First-principles data

Crystal; Space group; Case; Functional; Remark; Computed band gap [eV]; experiment
ZnTlN3O6; R3; -; HSE; -; 3.93; -
Sc2MnNi3; Cmmm, #65; -; r²SCAN; -; 0.00; -
WReO6; -; sheet; LDA+U; -; 0.00; -
ordered Ir3Sn0.5Ge0.5; I-42m, #121; -; LDA; -; 0.00; -
ordered AlAs0.375Sb0.625; R3m, #160; at 8 GPa; vdW-DF2; -; 0.70; -
BaIn2O4; I4/mmm; on the lattice of SrIn2O4; HSE06+D3(BJ); -; 2.43; unstrained BaIn2O4 (monoclinic, P21/c): band gap 2.8 eV (powder, diffuse reflectance)
Zr4In2AlGa; Cmmm; -2% biaxial strain in the (001) plane; GGA-PBEsol; -; 0.00; -
Ti2Si2O7; C2/m, #12; -; MS-B86bl; -; 0.00; -
Zr2HfS2Se4; P3m1; +0.75% biaxial strain in the (0001) plane; rVV10; -; 0.42; -
CaZn7O12; Im-3, #204; +3% biaxial strain in the (001) plane, other dimensions held; GGA-PBEsol; -; 0.00; -
CdZn3O4; P-4m2; -2.25% biaxial strain in the (001) plane; PBE0; -; 2.45; CdZn3O4 (alloy, P63mc): band gap 2.46 eV (film, near-band-edge luminescence)
CdI2-type SiS2; -; -; HSE06+D3(BJ); -; 2.25; -
Rh3Li2; R-3m, #166; on the lattice of Rh3Ni2; r²SCAN; -; 0.00; -
Au8Zn2Cd; C2/m, #12; -; HSE; -; 0.00; -
VSe; P6_3/mmc, #194; +2.4% uniaxial strain along [1-100]; LDA; not the ground state; 0.00; -
Cu2CrCl6; R3, #146; on the lattice of Cu2MoCl6; r²SCAN+D3(BJ); -; 0.00; -